DFT results

When SrCuO2 [Cmcm] (+2% uniaxial strain along [010]) is calculated with HSE06 hybrid DFT, the magnetization M is 0.25 Bohr magnetons per atom. We ran DFT (PBEsol) on TiSiC2 [P63mc] (+2.4% shear strain between [0001] and [11-20]) (remark: doubtful) and found that its εs is 24.4. When Zr5WZn2 [I4/mmm] is calculated with DFT-LDA, the DOS near EF (about ±0.2 eV) is 1.084 states/eV per atom. We ran GLLB-SC on CaPb2Te3 [Immm] (same cell size and shape as CaSn2Te3) and found that its CBM effective mass is 0.18 m0. When C2N2Te [Cmce] is calculated with r²SCAN+D3(BJ), the CBM effective mass is 1.32 m0. When ZrNbMn4 [F-43m] (ferromagnetic alignment) is calculated with GAM (remark: doubtful), the average volume per atom is 14.4 Å³ per atom. When HfMn2AsP [I4mm] is calculated with RPA@r²SCAN, the relative energy E_rel (reference: P4/mmm ordering) is -6.949 meV/atom. We ran GAM on Eu2H3Cl [P-3m1] (biaxial ε∥ = +2.4%, (0001) plane) and found that its average volume per atom is 18.2 Å³ per atom. We ran DFT (PBEsol) on BaCa3Zn2N2As2 [Pm] and found that its E_onset (α = 10 μm⁻¹) is 1.832 eV, its reflectance at 589 nm is 38.39 %, its RI at 589 nm is 3.945, its imaginary part of the refractive index at 589 nm is 1.078, its RI at 193 nm is 1.425 and its imaginary part of the refractive index at 193 nm is 1.809. When Ba2SrTi3O9 [Cm] is calculated with DFT (PBEsol), the a-axis lattice constant is 16.80 Å, the b lattice parameter is 5.597 Å, the length of lattice vector c is 3.953 Å, the ρ_calc is 5.806 g/cc, the average nearest-neighbor distance is 2.063 Å and the conventional unit cell angle β is 90.11 °. When TaW3Pt2 [Cmmm] is calculated with DFT (PBEsol), the bulk modulus B0 is 303 GPa. When BaGe3O4 [P-62c] (on the lattice of BaSn3O4) is calculated with r2SCAN meta-GGA, the calculated VBM–CBM gap is 2.73 eV. When Ge2Pb7C3 [Cm] is calculated with PET-MAD-S 1.6 (machine-learned potential), the formation enthalpy is 0.73 eV/atom. When AgGaTe2 [P-4m2] is calculated with vdW-DF-cx, the bulk modulus B0 is 58 GPa. Experimentally, AgGaTe2 (I-42d) has a bulk modulus of 41.2 GPa (by x-ray diffraction under pressure, on a powder). We ran r2SCAN meta-GGA on pyrite-type PtN2 (biaxial ε∥ = +1.6%, (001) plane) and found that its average volume per atom is 9.6 Å³ per atom. We ran BEEF-vdW on WCu3 [I4/mmm] and found that its reflectance at 589 nm is 51.02 %, its RI at 589 nm is 3.068, its imaginary part of the refractive index at 589 nm is 2.917, its RI at 193 nm is 2.267 and its imaginary part of the refractive index at 193 nm is 2.307.